Simulation summary

[DFT-r2SCAN] PtAg3 [Pm-3m, cubic], ε_[111] = +1%, uniaxial (remark: without LO-TO splitting): top optical phonon = 176 cm⁻¹
[PET-OMat-S (machine-learned potential)] ω-elemental tantalum (remark: without LO-TO splitting): top optical phonon = 145 cm⁻¹
[DFT-r2SCAN] In2GaAlP4 [Pm], -3% uniaxial strain along [010] (remark: without LO-TO splitting): top optical phonon = 426 cm⁻¹
[PET-MAD-S 1.6 (machine-learned potential)] Pb4ZnS3Se2 [I4mm, tetragonal] (remark: without LO-TO splitting): top optical phonon = 263 cm⁻¹
[DFT-HSE06] VCu7 [Fm-3m] (remark: without LO-TO splitting): top optical phonon = 271 cm⁻¹
[DFT-HSE06] InAl3As2P2 [P3m1, trigonal] (remark: without LO-TO splitting): top optical phonon = 454 cm⁻¹
[SOGGA] L12-ordered Ni3Co, (001) biaxial strain, ε = +2.4% (remark: without LO-TO splitting): top optical phonon = 293 cm⁻¹
[DFT-r2SCAN] 2H-copper aluminum dioxide [P6_3/mmc, hexagonal] (remark: without LO-TO splitting): top optical phonon = 864 cm⁻¹ [observed: CuAlO2 (rhombohedral delafossite, R-3m): highest zone-centre phonon 767.2 cm⁻¹ (Raman spectroscopy)]
[DFT-PBEsol] MoPd8 [I4/mmm] (remark: without LO-TO splitting): top optical phonon = 220 cm⁻¹
[optPBE-vdW] AgHg2BSe4 [I-4, tetragonal], (001) biaxial strain, ε = -0.8% (remark: without LO-TO splitting): top optical phonon = 504 cm⁻¹
[DFT-PBEsol] tetragonal silicon(IV) sulfide (remark: without LO-TO splitting): top optical phonon = 541 cm⁻¹ [observed: SiS2 (bulk chain structure of edge-sharing tetrahedra, Ibam): highest zone-centre phonon 630 cm⁻¹ (Raman)]
[r²SCAN+D3(BJ)] MgPt3Se8 [R-3m, rhombohedral] (remark: without LO-TO splitting): top optical phonon = 276 cm⁻¹
[DFT-r2SCAN] YLuPAsO8 [I-4m2, tetragonal] (remark: without LO-TO splitting): top optical phonon = 1050 cm⁻¹
[SevenNet-0 (machine-learned potential)] Hf2CuNi [Amm2, orthorhombic] (remark: without LO-TO splitting): top optical phonon = 184 cm⁻¹
[DFT (LDA)] CsNaMg2As2 [P4mm, tetragonal] (remark: without LO-TO splitting): top optical phonon = 303 cm⁻¹
[MACE-MPA-0 (machine-learned potential)] Hf8Pd [I4/mmm] (remark: without LO-TO splitting): top optical phonon = 116 cm⁻¹
[r²SCAN+D3(BJ)-ATM] HfO2 [Pmn21] (remark: without LO-TO splitting): top optical phonon = 696 cm⁻¹ [observed: HfO2 (monoclinic, P21/c): highest zone-centre phonon 774 cm⁻¹ (highest Raman-active mode, Raman spectroscopy)]
[rigid-ion Morse (force field)] SrZnO2 [Pnma], at 4 GPa (remark: without LO-TO splitting): top optical phonon = 781 cm⁻¹
[DFT-PBEsol] In2Al3N5 [R3m], +2% biaxial strain in the (0001) plane, other dimensions held (remark: without LO-TO splitting): top optical phonon = 790 cm⁻¹
[DFT-r2SCAN] rubidium azide [P4/mmm, tetragonal] (remark: without LO-TO splitting): top optical phonon = 2216 cm⁻¹ [observed: RbN3 (I4/mcm): highest zone-centre phonon 2008 cm⁻¹ (infrared)]
[DFT-PBEsol] SrZn2P2 [P-3m1] (remark: without LO-TO splitting): top optical phonon = 298 cm⁻¹ [observed: SrZn2P2 (P-3m1): highest zone-centre phonon 313 cm⁻¹ (film, Raman)]
[SevenNet-0 (machine-learned potential)] VMo2 [Cmcm] (remark: doubtful: it relaxed to a cell whose proportions differ from the given one's by over 8%; without LO-TO splitting): top optical phonon = 214 cm⁻¹
[CHGNet 0.3.0 (machine-learned potential)] CeFeGe3 [I4mm], +2% uniaxial strain along [001], other dimensions held (remark: without LO-TO splitting): top optical phonon = 226 cm⁻¹
[DFT-r2SCAN] Sr2CdO3 [Imm2, orthorhombic], (001) biaxial strain, ε = +1.6% (remark: without LO-TO splitting): top optical phonon = 465 cm⁻¹